Measurements on TaN (P-6m2) find a bulk modulus of 369 GPa (powder, synchrotron XRD in a diamond anvil cell to 41 GPa). MACE-MPA-0 (machine-learned potential) gives θ-TaN a bulk modulus B0 of 404 GPa.

PET-MAD-S 1.6 (machine-learned potential) gives In3AlGaP5 (space group Cm, no. 8) a bulk modulus B0 of 69 GPa.

PET-MAD-S 1.6 (machine-learned potential) predicts that Ti4Ta2MoWSi8 (space group Amm2, no. 38) has a bulk modulus B0 of 159 GPa.

GGA-PBE gives LaYGeO5 (space group Pc, no. 7) a bulk modulus B0 of 86 GPa.